First-principles data

Crystal	Symmetry	System	Functional	Remark	Result	experiment
InCuCs$_{2}$Br$_{6}$	Fm-3m	-	PBE	-	theoretical density 4.682 g/cc; mean nearest-neighbor separation 2.938 Å; unit-cell edge length a 10.94 Å; ⟨d⟩ from the Cu site to its 6 NNs 2.696 Å	-
Ga$_{2}$Zr$_{3}$	P4/mbm	-	PBE	-	E$_{f}$ -0.55 eV atom⁻¹	-
ZnMgO$_{2}$	P3m1	-	LDA	-	theoretical min. direct gap 1.502 eV	ZnMgO2 (alloy, P63mc): band gap 4.5 eV (film)
CoPt$_{2}$CrO$_{4}$	C2/m	+1.5% biaxial strain in the (001) plane, other dimensions held	PBEsol	doubtful	density of states within about 0.2 eV of the Fermi energy 0.218 states/eV per atom; degree of spin polarisation around E$_{F}$ -2.13 %; maximum spin magnetic moment on a single atom 2.669 Bohr magnetons; strain-induced change in total energy 8.894 meV per atom	-
Al$_{2}$BN$_{3}$	P6$_{3}$mc	-	GLLB-SC	-	direction-averaged hole mass m$_{h}$ (harmonic mean) 0.818 m_0	-
ZrSnSe4	-	sheet, +1.5% biaxial strain in its plane	r2SCAN	-	E$_{vac}$ − E$_{CBM}$ 6.23 eV	-
rubidium fluoride	-	nanosheet, on the lattice of CsF	WC	-	E$_{vac}$ − E$_{CBM}$ 0.83 eV	-
ScPb2BiS6	Fm-3m	-	PET-MAD-S 1.6 (machine-learned potential)	-	E$_{f}$ -0.46 eV atom⁻¹	-
PtNiSi2	Pmc21	-	r2SCAN	-	DOS(E$_{F}$) 0.214 states/eV per atom	-
AlInSc$_{2}$N$_{4}$	P2/m	-	PBE	doubtful: it includes the strain energy of another functional's geometry	E$_{f}$ -1.04 eV atom⁻¹	-
RuVSi	F-43m	-	vdW-DF2	doubtful: it includes the strain energy of another functional's geometry	E$_{f}$ -0.16 eV atom⁻¹	-
NiPtCoAl	Pmmm	-1% uniaxial strain along [001]	LDA	-	magnetization M 0.37 μ_B/atom	-
LaYO3	P3m1	at 5 GPa	PBEsol	without LO-TO splitting	maximum zone-center phonon frequency (no LO-TO splitting) 507 cm⁻¹	-
scandium tellurate	R-3	-	r2SCAN	-	theoretical bandgap 3.42 eV	-
carbon	-	nanosheet, -1% biaxial strain in its plane	TPSS	-	strain-induced change in total energy 7.627 meV per atom; mean in-plane 2D stress (positive = tensile) -4.360 N/m	-
aluminum nitride	Fm-3m	-	PBE	without LO-TO splitting	maximum zone-center phonon frequency (no LO-TO splitting) 449 cm⁻¹	AlN (F-43m): highest zone-centre phonon 646 cm⁻¹ (film, infrared spectroscopic ellipsometry)
beryllium bromide	P3$_{1}$21	-	PBE	-	theoretical density 3.482 g/cc; mean nearest-neighbor separation 2.209 Å; unit-cell edge length a 6.256 Å; lattice parameter c 7.127 Å; ⟨d⟩ from the Br site to its 2 NNs 2.218 Å	BeBr2 (orthorhombic, Ibam): density 3.465 g/cm³ (298 K)
Sn$_{2}$GePb	P3m1	-	rSCAN	-	density of states within about 0.2 eV of the Fermi energy 0.157 states/eV per atom; Fermi-surface average of v$_{F}$ 4.211 10⁵ m/s	-
Al3Nb3N8	Pm	-	PBEsol	-	average distance from the Nb site to its first coordination shell 1.974 Å	-
SrCaO2	R-3m	-	rigid-ion Morse (force field)	-	volume 15.2 A^3/atom	-
Co$_{4}$YLu	F-43m	-2% uniaxial strain along [110]	PBE	-	theoretical bandgap 0.00 eV	-
zinc blende gallium nitride	-	+2% biaxial strain in the (001) plane	optB88-vdW	-	theoretical min. direct gap 1.315 eV	unstrained GaN (cubic, F-43m): band gap 3.3 eV
AlAgTa$_{6}$	Pm-3	+1.5% biaxial strain in the (001) plane, other dimensions held	PBE	-	theoretical bandgap 0.00 eV	-
SnPbBr$_{4}$	-	nanosheet	PBE	-	unit-cell edge length a 4.432 Å; cell parameter along the b axis 7.675 Å; mean nearest-neighbor separation 3.039 Å; thickness excluding van der Waals radii 3.349 Å	-
WSiC$_{2}$	P6$_{3}$mc	-2% biaxial strain in the (0001) plane	PBE	-	wavenumber of the lowest-lying optical phonon at the Brillouin zone centre (negative if imaginary) 59.15 cm⁻¹	-
InAlN2	Cm	-	PBE	-	volume 13.2 A^3/atom	-
Sn$_{2}$Cu$_{3}$Fe$_{3}$	P-6m2	-	r2SCAN	-	DOS(E$_{F}$) 0.423 states/eV per atom; degree of spin polarisation around E$_{F}$ -23.42 %; maximum spin magnetic moment on a single atom 2.762 Bohr magnetons	-
Al$_{3}$Nb$_{3}$C$_{5}$	P6$_{3}$/mmc	-	SevenNet-0 (machine-learned potential)	without LO-TO splitting	maximum zone-center phonon frequency (no LO-TO splitting) 770 cm⁻¹	-
ZrHf$_{3}$Se$_{8}$	P-4m2	-	PBE	doubtful: it includes the strain energy of another functional's geometry	E$_{f}$ -1.03 eV atom⁻¹	-
L12 Cu$_{3}$Au	-	-	r2SCAN+SOC	-	volume 13.0 A^3/atom	volume 13.08 Å³/atom (diffraction)
Sn4Se3S	Pm-3m	-	PBE	-	volume 27.1 A^3/atom	-
C14 ZrMn2	P63/mmc	-	MACE-MPA-0 (machine-learned potential)	-	E$_{f}$ -0.23 eV atom⁻¹	formation enthalpy -66.6 kJ/mol (high-temperature drop calorimetry)